Computed values

TiReS₂Se₂ (Pm) (+2% biaxial strain parallel to (001), zero out-of-plane strain) was studied in PBE+D3(BJ), where its calculated Eg equals 0.0 eV.

orthorhombic InVO₄ was studied in PBE, where its calculated Eg equals 3.3 eV.

TiTa₃Mo₄ (Cmm2) (ε_biax = -0.5% in the (010) plane) was studied in LDA, where its calculated Eg equals 0.0 eV.

B₃N₂P (Imm2) (+4.5% [001]/[100] shear strain) was studied in GW (G₀W₀@PBE), where its calculated Eg equals 1.8 eV.

In the lab, unstrained Sb2SeTe2 (R-3m) shows a band gap of 0.34 eV (296 K, optical transmission). Within r²SCAN+rVV10, tetradymite-type Sb₂SeTe₂ (ε_biax = +2% in the (0001) plane) is found to have a calculated Eg of 0.0 eV.

Mg₂ZnO₃ (Immm) was studied in WC, where its calculated Eg equals 2.6 eV.

Measurements on Mg2GeO4 (spinel, Fd-3m) find an optical gap of 5.1 eV (film, spectroscopic ellipsometry). Within MS2, Mg₂GeO₄ (Fd-3m) is found to have a calculated Eg of 3.4 eV.

Within HSE06, Ag₂MnN₂ (P-3m1) is found to have a calculated Eg of 0.0 eV.

Within PBEsol, Ba2CoSe2O6Cl2 (Pnnm) (-1.5% uniaxial strain along [010], other dimensions held) (remark: doubtful) is found to have a calculated Eg of 0.4 eV.

Within LDA, Sn2Si3 (C2/m) is found to have a calculated Eg of 0.2 eV.

Within HSE06@PBE, Hf₃Si₃N₈ (R3) (+2.25% axial strain along [0001] at fixed cross-section) is found to have a calculated Eg of 4.0 eV.

VNbN2 (P3m1) (at 6 GPa) was studied in PBE+SOC, where its calculated Eg equals 0.0 eV.